Computed values

HSE06 run on CdZnS2 in Cm, Bi substituting for Cd (site 1 of 2), 1 in 8 finished: calculated maximum gap around the Fermi energy = 1.364 eV, calculated HOMO-LUMO gap = 0.822 eV, total magnetic moment per cell = 1 Bohr magnetons, largest on-site spin moment = 0.288 Bohr magnetons
M05 run on ordered Ge₁.₅Si₁.₅N₄ in P-6, No. 174 finished: calculated maximum gap around the Fermi energy = 6.026 eV, calculated HOMO-LUMO gap = 6.026 eV
GGA-PBEsol run on HgZn₂S₂Se in P3m1, No. 156, aluminum-on-mercury substitution, 1 out of 4 finished: calculated maximum gap around the Fermi energy = 0.818 eV, calculated HOMO-LUMO gap = 0.000 eV
AM05 run on Zr₃GeO₈ in I-42m, No. 121 finished: calculated maximum gap around the Fermi energy = 4.002 eV, calculated HOMO-LUMO gap = 4.002 eV
HSE06 run on CdZn4Te5 in Cm, neutral Te vacancy (site 2 of 5), 30-atom cell finished: calculated maximum gap around the Fermi energy = 2.267 eV, calculated HOMO-LUMO gap = 2.267 eV
DSH run on tetradymite-type Bi₂Se₂Te finished: calculated maximum gap around the Fermi energy = 1.162 eV, calculated HOMO-LUMO gap = 1.162 eV [measured: Bi2Se2Te (alloy, R-3m): band gap = 0.25 eV (ARPES at 10-80 K)]
LDA run on CsRhSe2 in R3m, neutral Se vacancy (site 1 of 2), 28-atom cell finished: calculated maximum gap around the Fermi energy = 0.493 eV, calculated HOMO-LUMO gap = 0.493 eV
HSE06 run on MgZn₅SSe₅ in Pm, No. 6 finished: calculated maximum gap around the Fermi energy = 2.554 eV, calculated HOMO-LUMO gap = 2.554 eV
GGA-PBEsol run on Rb2KCu3As2 in R-3m, neutral Cu-on-As antisite, 32-atom cell finished: calculated maximum gap around the Fermi energy = 0.650 eV, calculated HOMO-LUMO gap = 0.650 eV
HSE06 run on beta-CuCNS in P6₃mc, No. 186, bromine-on-nitrogen substitution, 1 out of 8 finished: calculated maximum gap around the Fermi energy = 1.984 eV, calculated HOMO-LUMO gap = 1.984 eV [measured: undoped CuCNS (P63mc): band gap = 3.6 eV]
GGA-PBEsol run on K2Ag2ZrTe4 in C222, V substituting for Zr, 1 in 4 (remark: doubtful) finished: calculated maximum gap around the Fermi energy = 0.411 eV
AK13 run on CdZn3S3Te in R3m, neutral Te-on-Zn antisite, 32-atom cell finished: calculated maximum gap around the Fermi energy = 1.162 eV, calculated HOMO-LUMO gap = 1.162 eV
vdW-DF-cx run on perovskite LaScO₃, phosphorus-on-oxygen substitution (5-fold site), x_P = 4.17% finished: calculated maximum gap around the Fermi energy = 2.201 eV, calculated HOMO-LUMO gap = 0.335 eV [measured: undoped LaScO3 (Pnma): band gap = 6.0 eV (onset of optical conductivity)]
PBEsol0 run on Ag₂CuPO₄ in P1, No. 1 finished: calculated maximum gap around the Fermi energy = 2.260 eV, calculated HOMO-LUMO gap = 2.260 eV
HSE06 run on Y₃BiO₆ (yttrium bismuth oxide) in R-3, No. 148, indium-on-yttrium substitution, 1 out of 12 finished: calculated maximum gap around the Fermi energy = 3.662 eV, calculated HOMO-LUMO gap = 3.662 eV
HSE06 run on GeSe₂ in Fdd2, No. 43, rhodium-on-germanium substitution (site 2 of 2), 1 out of 12 finished: calculated maximum gap around the Fermi energy = 1.122 eV, calculated HOMO-LUMO gap = 1.122 eV, total magnetic moment per cell = 1 Bohr magnetons, largest on-site spin moment = 0.433 Bohr magnetons [measured: undoped GeSe2 (amorphous): optical gap = 2.25 eV]